Calculations on GaSeCl (space group P-3m1, trigonal) with the Bethe-Salpeter equation (on r²SCAN's bands) yield a binding energy of the lowest singlet exciton by the Bethe-Salpeter equation of 0.163 eV, a height of the first bright exciton above the lowest singlet of 0.000 meV, a separation of the lowest singlet from the first that isn't dark of 0.000 meV, a total oscillator strength of the first bright exciton of 1.09 per nm³ and a best-polarised oscillator strength of the first bright exciton of 1.6 per nm³. With DD-r²SCANH with spin-orbit coupling, we obtain for CuAlTe2 (space group P-4m2) a theoretical band gap of 1.61 eV. Experimentally, CuAlTe2 (I-42d) has a band gap of 2.18 eV (single crystal, 80 K, absorption edge from transmission and reflection). With DFT-r2SCAN, we obtain for a (10-12) slab of Zr<sub>3</sub>S<sub>2</sub> (space group P6<sub>3</sub>/mmc, hexagonal) a surface energy of 1.78 J/m². Calculations on ZnGa<sub>4</sub>P<sub>4</sub>S (space group R3m, rhombohedral) (temperature: 300) with DFT-HSE06 yield a lattice thermal conductivity in its best direction at 300 K by the Boltzmann equation in HSE06 of 39.60 W/(m K), a mean lattice thermal conductivity with one isotope of each element at 300 K by the Boltzmann equation in HSE06 of 38.99 W/(m K), a share of the heat-carrying phonons' scattering that is by four-phonon collisions at 300 K by the Boltzmann equation in HSE06 of 10.9 %, a free path beyond which half of the heat is carried at 300 K by the Boltzmann equation in HSE06 of 529.7 nm, a lattice thermal conductivity along a at 300 K by the Boltzmann equation in HSE06 of 39.60 W/(m K) and a lattice thermal conductivity along b at 300 K by the Boltzmann equation in HSE06 of 39.60 W/(m K). With DFT-r2SCAN, we obtain for LiCu<sub>4</sub>Sn (space group F-43m, cubic) a formation energy of -0.10 eV per atom. With DFT-r2SCAN, we obtain for Ce<sub>2</sub>Lu<sub>10</sub>Pt<sub>3</sub>Al<sub>2</sub>Sn<sub>7</sub>O<sub>42</sub> (space group P-3m1, trigonal) a formation energy of -2.73 eV per atom. Calculations on Y3In3Sb2O14 (space group C2/m) with DFT-HSE06 yield a theoretical band gap of 3.72 eV. Calculations on Ge<sub>4</sub>MoO<sub>11</sub> (space group P-1, triclinic) with DFT-HSE06 yield a theoretical band gap of 3.27 eV. With DFT-r2SCAN, we obtain for Mg<sub>2</sub>BiN (space group P6<sub>3</sub>/mmc, hexagonal) a shear modulus of 36 GPa and a Young's modulus of 93 GPa. Calculations on NaSn (space group Cmcm) with rev-vdW-DF2 yield a formation energy of -0.20 eV per atom. When NaSn (I41/acd) is measured, the formation enthalpy is -45.9 kJ/mol, or -0.238 eV per atom (at 298 K). With DFT-r2SCAN, we obtain for Cr2AlSi3 (space group P4mm) (remark: the magnetic order is undecided) a largest atomic moment of 0.77 μB, a magnetisation of 0.16 T, a size of the spin polarisation at Fermi level of 89 % and a lead of parallel spins over the best other order of 2 meV per magnetic atom. Calculations on RbCuS<sub>4</sub> (space group C2/c, monoclinic) with DFT-r2SCAN yield a magnetic moment of 0.00 μB per atom. With r²SCAN+U with independent particles and r²SCAN+U's gap, at long wavelengths, we obtain for titanium(III) oxide (space group Pbca, orthorhombic) a long-wave birefringence by independent particles of 0.134 and a long-wave refractive index by independent particles of 2.61. With r²SCANh, we obtain for Ag<sub>7</sub>HgZrTa<sub>7</sub>O<sub>24</sub> (space group R3, rhombohedral) a volume of 12.2 Å³ per atom. With Boltzmann equation in PET-MAD, on a structure that the potential relaxed and DFT didn't, we obtain for BaB<sub>4</sub>S<sub>7</sub> (space group Pmn2<sub>1</sub>, orthorhombic) (temperature: 300) a mean lattice thermal conductivity at 300 K by the Boltzmann equation in a learned potential of 5.53 W/(m K), a lattice thermal conductivity in its best direction at 300 K by the Boltzmann equation in a learned potential of 6.35 W/(m K), a lattice thermal conductivity in its worst direction at 300 K by the Boltzmann equation in a learned potential of 4.28 W/(m K), a ratio of the best direction's lattice thermal conductivity to the worst's at 300 K by the Boltzmann equation in a learned potential of 1.48, a mean lattice thermal conductivity with one isotope of each element at 300 K by the Boltzmann equation in a learned potential of 5.63 W/(m K) and a mean width of the phonons, as a share of their frequency, at 300 K by the Boltzmann equation in a learned potential of 0.95 %. Calculations on nitinol (space group Fd-3m, cubic) with a learned potential, quasi-harmonic to first order, on a structure that the potential relaxed and DFT didn't yield a mean linear thermal expansion at 300 K by a learned potential of 9.7 10⁻⁶/K, a mean linear thermal expansion from 300 to 1000 K by a learned potential of 10.3 10⁻⁶/K, a mean Grüneisen parameter at 300 K by a learned potential of 1.61, a thermal pressure coefficient at 300 K by a learned potential of 4.48 MPa/K, a thermal expansion along a at 300 K by a learned potential of 9.7 10⁻⁶/K and a thermal expansion along b at 300 K by a learned potential of 9.7 10⁻⁶/K. Experiment gives TiNi (phase not stated) a linear thermal expansion coefficient of 6.6 10⁻⁶/K (martensite phase). Experiment gives TiNi (phase not stated) a linear thermal expansion coefficient of 10 10⁻⁶/K (near-equiatomic alloy). Calculations on LiGa<sub>3</sub>SnP<sub>4</sub> (space group P6<sub>3</sub>mc, hexagonal) with r²SCAN+rVV10 yield a magnetic moment of 0.00 μB per atom. Calculations on Tb<sub>4</sub>CO<sub>3</sub> (space group P2/c, monoclinic) with DFT-r2SCAN yield a formation energy of -2.59 eV per atom. With DFT-r2SCAN, we obtain for Fe<sub>3</sub>O<sub>5</sub> (space group Ima2, orthorhombic) a volume of 12.3 Å³ per atom. With DFT-HSE06, we obtain for CdAl<sub>3</sub>SiN<sub>5</sub> (space group P2<sub>1</sub>, monoclinic) a theoretical least direct gap of 4.16 eV and a theoretical band gap with spin-orbit coupling of 3.99 eV. With r²SCAN with the gap of HSE06, with independent particles, we obtain for TaNbVIr<sub>3</sub>Ge<sub>3</sub> (space group Imm2, orthorhombic) a film's extinction coefficient k at 365 nm of 2.44 and a film's refractive index n at 365 nm of 3.84. With DFT-r2SCAN, we obtain for a (110) slab of LuYPt<sub>6</sub> (space group Fm-3m, cubic) a surface energy of 1.95 J/m². Calculations on ThCuSiTe (space group P4/nmm, tetragonal) with DFT-r2SCAN yield a magnetic moment of 0.00 μB per atom. Calculations on Sr<sub>2</sub>CaOs<sub>9</sub>Pt<sub>3</sub>Sb<sub>36</sub> (space group P-3, trigonal) with DFT-r2SCAN yield a density of 9.22 g/cm³, an energy above competing phases of 0 meV/atom and a cohesive energy of 4.00 eV/atom.